DFT results

Mg2Cd2SeS3 (P1); PET-MAD-S 1.6 (machine-learned potential); mean atomic volume: 24.1 A^3/atom
Sc2TiTe4 (Cmmm), at the lattice parameters of Sc2HfTe4; DFT-r2SCAN; average nearest-neighbor distance: 2.888 Å; mean distance d_avg of the 6 nearest atoms from the Ti site: 2.885 Å
Ag3SeF (R3); r2SCAN+D3(BJ) (remark: doubtful: it includes the strain energy of another functional's geometry); formation energy per atom: -0.49 eV per atom
CGe2Si5 (I-42m); DFT-PBEsol; formation energy per atom: 0.11 eV per atom
HfV3S3Se5 (P3m1); HLE17 (remark: doubtful); electronic DOS in a window of about ±0.4 eV centered on the Fermi energy: 0.500 states/eV per atom; spin polarization near E_F: 27.10 %; maximum spin magnetic moment on a single atom: 1.925 Bohr magnetons
CuAlSe2 (P42/m), +2.25% biaxial strain in the (001) plane; DFT-r2SCAN; energy relative to the unstrained structure: 1.916 meV atom⁻¹; direction-averaged in-plane stress σ_ip (positive for tension): 0.469 GPa
Ir3Al5 (P2/m); DFT-HSE06; Debye temperature derived from elastic moduli: 324.6 K
Ba3HfSn2O9 (P-3m1); mBEEF (remark: doubtful); directionally averaged hole effective mass (harmonic mean): 1.198 m₀
La4SnGe3 (Cm), -3% biaxial strain in the (010) plane; PET-OMat-S (machine-learned potential) (remark: without LO-TO splitting); highest optical phonon frequency at Γ: 167 cm-1
Ag4Cu3AuSb4 (I-42m); DFT-PBEsol; mean atomic volume: 18.8 A^3/atom
Ti2NbSi2 (P4/mbm); DFT-r2SCAN; cell parameter a: 6.701 Å; lattice parameter c: 3.416 Å; crystallographic density D_x: 5.300 g/cm^3; average nearest-neighbor distance: 2.506 Å
SbB3O6 (C2); PBE0; calculated energy gap: 6.03 eV
TaAu3 (P-6m2); PBEsol+SOC; mean atomic volume: 17.1 A^3/atom
CaSiAs2 (I-42d); DFT-PBEsol (remark: doubtful: the cell is unstable against strain in DFT); single-crystal elastic constant C11: 123.8 GPa; single-crystal elastic constant C12: 49.57 GPa; single-crystal elastic constant C13: 35.25 GPa; single-crystal elastic constant C33: 41.21 GPa; single-crystal elastic constant C44: 15.92 GPa
NbZrTa2Si2 (I4mm); r2SCAN+SOC; electronic DOS in a window of about ±0.2 eV centered on the Fermi energy: 0.328 states/eV per atom
BaNbSbO6 (Cm); mBEEF (remark: doubtful); directionally averaged hole effective mass (harmonic mean): 3.860 m₀
BaMgPH (P6_3mc), -1% (0001) biaxial strain; PBEsol+D3(BJ)+SOC; lowest zone-center optical phonon frequency (negative if imaginary): 70.45 cm-1
Re6AlGe (Pm-3); DFT-HSE06; electronic DOS in a window of about ±0.2 eV centered on the Fermi energy: 0.656 states/eV per atom; G_H: 101.8 GPa; Hill Young's modulus E_H: 276.5 GPa; single-crystal elastic constant C11: 568.2 GPa; single-crystal elastic constant C12: 205.0 GPa; single-crystal elastic constant C44: 67.63 GPa
dimagnesium silicate (P-3m1), +3% (0001) biaxial strain; rigid-ion Morse (force field); energy relative to the unstrained structure: 11.29 meV atom⁻¹; direction-averaged in-plane stress σ_ip (positive for tension): 5.225 GPa
ThOsH6 (R-3m), under 4 GPa; DFT-r2SCAN; mean atomic volume: 8.4 A^3/atom
Ni2GaSb (P-6m2); PET-OMat-S (machine-learned potential); single-crystal elastic constant C44: 70.04 GPa; isotropic Poisson ratio (VRH): 0.370
CaZnPH (R-3m); B3PW91; calculated energy gap: 1.99 eV
Al3PAsSb (Cm); HLE17 (remark: doubtful); CBM effective mass: 0.43 m₀
Ba2AuP (R-3m); DFT-PBEsol; formation energy per atom: -0.83 eV per atom
VMoSb4 (Cm); r2SCAN+SOC; electronic DOS in a window of about ±0.2 eV centered on the Fermi energy: 0.474 states/eV per atom
GaAl3AsSb3 (P3m1), -1.2% uniaxial deformation along [0001]; DFT-PBEsol; lowest zone-center optical phonon frequency (negative if imaginary): 37.91 cm-1
B19 VPt (Pmma); DFT-r2SCAN; lowest zone-center optical phonon frequency (negative if imaginary): 73.87 cm-1
Ca3In2O6 (I4/mmm); vdW-DF2; CBM effective mass: 0.27 m₀
CuAgTe4O10 (P-1); HSE06+D3(BJ); formation energy per atom: -0.80 eV per atom
L12 Pt3Ag; HSEsol; mean atomic volume: 15.1 A^3/atom; vs observed: volume = 14.83 Å³/atom (diffraction)
Mg2Rh3In (Cmmm); MS0; formation energy per atom: -0.54 eV per atom
TaNi3 (Fmmm); PET-OMAD-S (machine-learned potential); single-crystal elastic constant C44: 131.6 GPa; isotropic Poisson ratio (VRH): 0.294; speed of sound (longitudinal, polycrystalline): 5.428 km/s; polycrystalline transverse sound velocity: 2.929 km/s; Debye temperature derived from elastic moduli: 426.4 K